DFT results

PBEsol+SOC run on Zr2VN3 (space group Immm, No. 71) finished: magnetic moment per atom = 0.24 μB per atom
DFT-LDA run on Au3AgZn2 (space group P4/mmm, No. 123) finished: calculated Eg = 0.00 eV
r2SCAN meta-GGA run on RbVCl6 (space group F-43m) (remark: doubtful) finished: directionally averaged hole effective mass (harmonic mean) = 1.798 m₀
HSE06 hybrid DFT run on Al2BN2P (space group Imm2, No. 44), on the lattice of Ga2BN2P finished: calculated min. direct gap = 2.400 eV
r2SCAN meta-GGA run on BaP2 (space group I41/amd, No. 141) finished: enthalpy of formation = -0.86 eV/atom
HSE06 hybrid DFT run on D019 Ti3Sn (remark: without LO-TO splitting) finished: maximum zone-center phonon frequency (no LO-TO splitting) = 283 cm⁻¹
HSE06 hybrid DFT run on Sr2ZnAl6 (space group C2/m), on the lattice of Ca2ZnAl6 finished: N(E) within ~0.2 eV of EF = 0.288 states/eV per atom
r2SCAN meta-GGA run on Na2Pt2P2S7O (space group Cm) finished: mean S–neighbor distance (2 nearest neighbors) = 2.191 Å, mean O–neighbor distance (2 nearest neighbors) = 1.852 Å
DFT (PBEsol) run on RbLiCdTe2 (space group I-4m2, No. 119) finished: Debye temperature (elastic) = 155.3 K
DFT (PBEsol) run on W2P (space group I4/mcm, No. 140), on the lattice of W2B finished: frequency of the lowest Γ-point optical mode (negative values denote imaginary frequencies) = 153.9 cm⁻¹
WC run on ordered Sc3Sn0.5Si0.5O (space group Fm-3m, No. 225) finished: compression modulus = 113 GPa
DFT (PBEsol) run on LuInN2 (space group I41/amd) finished: volume per atom = 12.9 Å^3/atom
DFT (PBEsol) run on CaCdZn3Se5 (space group Imm2, No. 44) (remark: without LO-TO splitting) finished: maximum zone-center phonon frequency (no LO-TO splitting) = 276 cm⁻¹
SevenNet-l3i5 (machine-learned potential) run on Co3Si (space group Pm-3m), +0.75% biaxial strain in the (111) plane finished: frequency of the lowest Γ-point optical mode (negative values denote imaginary frequencies) = 155.2 cm⁻¹
BLYP run on Mg2LiAg (space group Fm-3m, No. 225) finished: enthalpy of formation = -0.28 eV/atom
mTASK run on ordered Zn0.75Cd0.25O (space group P-43m, No. 215) finished: directionally averaged hole effective mass (harmonic mean) = 0.597 m₀
HSE06 hybrid DFT run on Nb2Al (space group P63/mmc, No. 194) finished: calculated Eg = 0.00 eV [expt.: Nb2Al (P42/mnm): band gap = 0 eV (a metal, no gap)]
vdW-DF run on KHF2 (potassium bifluoride) (space group R-3m, No. 166) finished: enthalpy of formation = -2.45 eV/atom [expt.: KHF2 (α, I4/mcm): formation enthalpy = -221.72 kcal/mol (298 K)]
DFT (PBEsol) run on SrCaMgP2 (space group Cmc21, No. 36) finished: electron effective mass m* = 0.33 m₀
r2SCAN+rVV10 run on B2 NiMn finished: magnetic moment per atom = 2.38 μB per atom
optB86b-vdW run on BaLuTe2 (space group P4/mmm, No. 123) (remark: doubtful: it includes the strain energy of another functional's geometry) finished: enthalpy of formation = -1.26 eV/atom
optB88-vdW run on Ta6WPt (space group I4/mmm, No. 139) (remark: doubtful: it includes the strain energy of another functional's geometry) finished: enthalpy of formation = -0.21 eV/atom
HISS run on Y2Ir2In (space group Immm) finished: N(E) within ~0.2 eV of EF = 0.410 states/eV per atom
vdW-DF3-opt1 run on LaIrH6 (space group R-3m, No. 166) (remark: without LO-TO splitting) finished: maximum zone-center phonon frequency (no LO-TO splitting) = 2080 cm⁻¹